DFT results

We ran DFT (r2SCAN) on CaCrO4 (I41/amd) and found that its cell volume per atom is 13.6 A^3/atom. As measured, it has a volume of 13.89 Å³/atom (diffraction).